Computed values

* InGaPSb (Pm): PBE+D4 average volume per atom 27 A^3/atom
* ordered ZrS1.75Se0.25 (R3m): PET-MAD-S 1.6 (machine-learned potential) average volume per atom 24 A^3/atom
* BaCo2B2O6 (I4/mcm): PBE+U average volume per atom 14 A^3/atom
* FeNi5 (P-3m1), +1.2% uniaxial strain along [0001]: EAM (force field) average volume per atom 11 A^3/atom
* TiCo6Ge6 (P6/mmm), -3% biaxial strain in the (0001) plane: PBEsol average volume per atom 12 A^3/atom
* BaFeSnTe4 (I-4): PET-OMat-S (machine-learned potential) average volume per atom 37 A^3/atom
* CsKH2F4 (I422): PET-OMat-S+D3(BJ) (machine-learned potential) average volume per atom 17 A^3/atom
* WSiC2 (P3m1), +0.5% uniaxial strain along [11-20]: PET-OMat-S (machine-learned potential) average volume per atom 12 A^3/atom
* Mg3CuO4 (Pm-3m), -0.5% biaxial strain in the (001) plane: r2SCAN average volume per atom 9 A^3/atom
* Ge2Si3C3Sn2 (P3m1): rev-vdW-DF2 average volume per atom 17 A^3/atom
* Cd4ZnSeS4 (Cm), +1.2% uniaxial strain along [010]: SevenNet-l3i5 (machine-learned potential) average volume per atom 26 A^3/atom
* InGa2P3 (Imm2), at 4 GPa: LDA average volume per atom 20 A^3/atom
* HfO2 (Pbca): PBEsol average volume per atom 13 A^3/atom; vs measured: volume 11.04 Å³/atom (diffraction)
* B2 TiRu (Pm-3m), at 1.5 GPa: r2SCAN average volume per atom 14 A^3/atom; vs measured: TiRu (Pm-3m) at ambient pressure: volume 14.47 Å³/atom (diffraction)
* SnHgSeTe (Pmm2), -3% uniaxial strain along [001]: r2SCAN average volume per atom 29 A^3/atom
* YNi2Si2 (I4/mmm): MACE-MPA-0 (machine-learned potential) average volume per atom 15 A^3/atom; vs measured: volume 14.97 Å³/atom (diffraction)
* Ti3C2Ge (P63/mmc), -2% uniaxial strain along [1-100]: PET-OMAD-S (machine-learned potential) average volume per atom 12 A^3/atom
* ordered Sn0.375Ge0.0625Si0.5625 (R3m), -1.5% uniaxial strain along [11-20]: PBEsol average volume per atom 26 A^3/atom
* Hg2AsI (R-3m): PBEsol average volume per atom 27 A^3/atom
* BaTaO3 (Pm-3m), -1% biaxial strain in the (111) plane: rev-vdW-DF2 average volume per atom 14 A^3/atom
* Ti2ZrMoSi4 (Pm), +1.2% uniaxial strain along [100]: MACE-MPA-0 (machine-learned potential) average volume per atom 15 A^3/atom
* HfSi3C2Ge2 (P3m1): MACE-MPA-0 (machine-learned potential) average volume per atom 15 A^3/atom
* LiZn2O3 (C2/c), -2.4% uniaxial strain along [010]: PET-OMAD-S (machine-learned potential) average volume per atom 9 A^3/atom
* NaC12 (P6/mmm): GFN1-xTB (tight binding) average volume per atom 9 A^3/atom